First-principles data

AgF$_4$Y [P4/mmm, no. 123] by DFT (r2SCAN) => formation energy -3.37 eV/atom
AlMgSc [Imma, no. 74] by DFT (PBEsol) => bulk modulus 67 GPa
HfInNiRh [F$\bar{4}$3m, no. 216] by SevenNet-0 (machine-learned potential) (remark: without LO-TO splitting) => highest zone-center phonon frequency 152 cm-1
FeCuN [P4/nmm], at 4 GPa by hybrid DFT (HSE06) => lowest optical phonon at the zone centre (negative if imaginary) 85.59 cm⁻¹
open-framework Si (Si24) [Cmcm, no. 63], -1% equibiaxial strain in (010) by DD-r²SCANH => calculated smallest direct gap 1.171 eV; vs experiment: unstrained Si (Cmcm): smallest direct gap = 1.39 eV (powder, optical absorption edge)
FeMnSnV [F$\bar{4}$3m, no. 216] by DFT (PBEsol) => volume 12.9 Å³/atom
Ag$_2$SiTe$_4$Zn [I$\bar{4}$2m, no. 121] by BLYP (remark: doubtful: it includes the strain energy of another functional's geometry) => formation energy -0.13 eV/atom
RuCoNiAl3 [P4mm], -1% biaxial strain in the (001) plane by hybrid DFT (HSE06) => calculated band gap 0.00 eV